First-principles data

Calculations on Li2Tl2SiO4 in C2 with DFT-r2SCAN yield a density of 6.12 g/cm³ and a cohesive energy of 4.55 eV/atom.

With r2SCAN, quasi-harmonic to first order, we obtain for zinc-blende BeS in F-43m a mean linear thermal expansion at 300 K by r2SCAN of 6.6 10⁻⁶/K, a mean linear thermal expansion from 300 to 1000 K by r2SCAN of 8.9 10⁻⁶/K, a mean Grüneisen parameter at 300 K by r2SCAN of 0.91 and a thermal pressure coefficient at 300 K by r2SCAN of 1.88 MPa/K.

Calculations on TaCBr in Pmmn with r2SCAN+rVV10 yield a calculated band gap of 0.00 eV.

Calculations on TiRu2Zn in Fm-3m with DFT-r2SCAN yield a formation energy of -0.38 eV/atom.

With DFT-HSE06, we obtain for Ce2N2Te in I4/mmm a calculated band gap of 1.46 eV.

With r2SCAN+U, we obtain for PbNi3O6 in R3 a holes' least distance to the next band, among the states near their edge of 0.00 eV, a hole mass in the lightest direction of 3.33 mₑ, a hole mass in the heaviest direction of 3.91 mₑ, a holes' distance to the next band at their edge of 0.04 eV, a distance from the electrons' edge to the other spin's of 0.54 eV and a distance from the holes' edge to the other spin's of 0.04 eV.

Calculations on PbI2 in Pnma with r2SCAN+rVV10 (remark: without LO-TO splitting) yield a highest zone-center phonon frequency of 119 cm-1. In the lab, PbI2 (layered hexagonal, P-3m1) shows a highest zone-centre phonon of 94.1 cm⁻¹ (film, 300 K, Raman).

Calculations on LiCuC4O4 in I-4 with DFT-r2SCAN yield a formation energy of -0.72 eV/atom.